DFT results

compound & space group & system & theory & remark & result & measured \\
\hline
UAuSb$_{2}$ & P4/nmm & (001)-plane biaxial strain: +3%, cell clamped out of plane & r2SCAN & - & net moment 0.00 μB/atom & unstrained UAuSb2 (P4/nmm): saturation moment per atom 0.2 μB (1.9 K, spontaneous magnetization) \\
Ag$_{5}$Al$_{4}$ & P$\bar{1}$ & uniaxially strained by -0.75% along [001] & PBEsol & - & density of states within about 0.2 eV of the Fermi level 0.202 states/eV per atom; energy relative to the unstrained cell 0.400 meV/atom; uniaxial stress, positive in tension -1.081 GPa & - \\
CoAu$_{5}$In$_{2}$Bi$_{2}$ & P3m1 & - & TPSS & doubtful & density of states within about 0.2 eV of the Fermi level 0.445 states/eV per atom & - \\
Mn$_{3}$Fe$_{3}$PtCo & P4mm & (001)-plane biaxial strain: -0.75% & PBEsol & doubtful & strain normal to the (001) plane 0.646 % & - \\
Zr5TaGe4 & P4/m & - & PET-OMAD-S (machine-learned potential) & - & elastic constant C44 87.08 GPa; Poisson's ratio (Hill average) 0.256; longitudinal speed of sound in a polycrystal 5.187 km/s; transverse speed of sound in a polycrystal 2.970 km/s; elastic Debye temperature 372.2 K & - \\
InAl2Sb3 & Imm2 & +2.25% shear strain between [010] and [100] & LDA & - & mean electron mass 0.04 m_e & - \\
YScInN$_{3}$ & Imm2 & uniaxially strained by -1.5% along [001] & PBEsol & - & calculated smallest direct gap 1.581 eV & - \\
Sc$_{3}$IrZn$_{2}$ & I4/mmm & ordered I4/mmm structure with 56% unlike-atom pairs & PET-OMat-S (machine-learned potential) & - & energy of formation -0.63 eV/atom & - \\
rutile VO2 & P42/mnm & +0.75% shear strain between [110] and [001] & HSE06 & - & net moment 0.33 μB/atom & - \\
Ge2Sn2STe3 & P4/mmm & - & PBEsol & - & bulk modulus 54 GPa & - \\
Sr$_{2}$ZnH$_{6}$ & P$\bar{3}$m1 & - & HSE06 & - & calculated band gap 2.08 eV & - \\
Nb$_{3}$Fe$_{2}$Cu & P4/mmm & - & LDA & - & density of states within about 0.2 eV of the Fermi level 0.997 states/eV per atom; spin polarisation near the Fermi level 34.24 %; largest spin moment on one atom 0.936 μB & - \\
PtHg5 & P-62m & - & MACE-MPA-0 (machine-learned potential) & doubtful: it relaxed to a cell whose proportions differ from the given one's by over 8%; without LO-TO splitting & top optical phonon 111 cm-1 & - \\
ZrNbO$_{4}$ & R$\bar{3}$m & - & LDA & without LO-TO splitting & top optical phonon 590 cm-1 & - \\
CsTaAs$_{2}$O$_{8}$ & C2/m & - & r2SCAN & - & onset of strong absorption (10 per μm) 4.631 eV; reflectance at 589 nm 8.547 %; refractive index at 589 nm 1.826; extinction coefficient at 589 nm 0.000; refractive index at 193 nm 1.804 & - \\
LuBiC$_{3}$N$_{6}$ & R3 & (0001)-plane biaxial strain: +1% & WC & - & calculated band gap 2.90 eV & - \\
InBi & Fm-3m & - & HSEsol & - & calculated band gap 0.00 eV & - \\
CoAg$_{8}$ & I4/mmm & - & PBEsol+DMFT & - & calculated band gap 0.00 eV & - \\
CdClI & C2/m & - & r2SCAN+rVV10 & - & energy of formation -1.17 eV/atom & - \\
SrCa$_{5}$Pt$_{3}$Li$_{3}$ & Cm & - & r2SCAN & - & shortest distance from Li to its first shell of neighbours 2.449 Å; longest distance from Li to its first shell of neighbours 2.482 Å & - \\
ordered Hf$_{0.5}$Ti$_{0.5}$Ir$_{3}$ & Fm$\bar{3}$m & - & PBEsol & - & density of states within about 0.2 eV of the Fermi level 0.730 states/eV per atom & - \\
MgCuSTe & P4/mmm & at 1.5 GPa & PBEsol+D3(BJ) & - & volume 18.2 Å³/atom & - \\
Ca$_{4}$Cu$_{3}$Zn & Pmm2 & - & r2SCAN & - & density of states within about 0.2 eV of the Fermi level 0.604 states/eV per atom & - \\
C12H12N2Te2 & P-1 & +3% uniaxial strain along [001] & r2SCANh & - & calculated smallest direct gap 2.123 eV & - \\
Mn$_{2}$Ni$_{2}$PdCu & I4/mmm & ordered I4/mmm structure with 56% unlike-atom pairs & PET-OMat-S (machine-learned potential) & - & volume 12.8 Å³/atom & - \\
C2H8ClNOSi & P-1 & - & rVV10 & - & energy of formation -0.35 eV/atom & - \\
HfZr$_{2}$N & Cmmm & - & PBEsol & - & lowest optical phonon at the zone centre (negative if imaginary) 112.7 cm⁻¹ & - \\
RePtS$_{2}$Se$_{2}$ & Cm & - & BEEF-vdW & - & density of states within about 0.2 eV of the Fermi level 0.666 states/eV per atom & - \\
TiV$_{5}$Ge$_{2}$ & P$\bar{4}$m2 & at 12 GPa & LAK & - & density of states within about 0.2 eV of the Fermi level 1.225 states/eV per atom & - \\
AgGa$_{3}$AsPSe$_{2}$ & P2 & P2 configuration & M11 & - & calculated band gap 5.59 eV & - \\
C$_{10}$H$_{8}$ClNO$_{2}$S & P$\bar{1}$ & - & HSE06+D3 & - & calculated band gap 4.98 eV & - \\
Nb$_{3}$MoRu$_{2}$ & P4/mmm & (001)-plane biaxial strain: +1% & HSE06 & - & calculated band gap 0.00 eV & - \\